Formula, Symmetry, Case, Theory, Remark, Result, experiment
Sr3CuAg2As3, R32, -1% biaxial strain in the (10-10) plane, hybrid DFT (HSE06), -, computed band-gap energy 0.00 eV, -
Mg5SSeTe3, R3m, -, PBEsol+D3(BJ), -, computed band-gap energy 1.63 eV, -
indium monophosphide, -, +1% biaxial strain in the (110) plane, CHGNet 0.3.0 (machine-learned potential), without LO-TO splitting, highest optical phonon frequency at Γ 203 cm⁻¹, "unstrained InP (zinc blende, F-43m): highest zone-centre phonon 305 cm⁻¹ (single crystal, 300 K, Raman scattering)"
Y6MoO12, R-3, "+3% uniaxial strain along [11-20], other dimensions held", DFT (PBEsol), -, "strain energy per atom 8.194 meV/atom; σ (uniaxial, tension positive) 6.317 GPa", -
Ti4AlAsN2, P-6m2, -, PET-MAD-S 1.6 (machine-learned potential), -, volume 13.0 Å^3/atom, -
Mg3Sc4Ru, P4/mmm, -, BEEF-vdW, -, volume 21.9 Å^3/atom, -
NbTi2MoB4, Amm2, -, hybrid DFT (HSE06), -, density of electronic states g(E) within roughly 0.2 eV on either side of the Fermi level 0.241 states/eV per atom, -
Ta2SbAsO10, P-4, -, DFT (r2SCAN), -, formation energy from the elements -2.15 eV per atom, -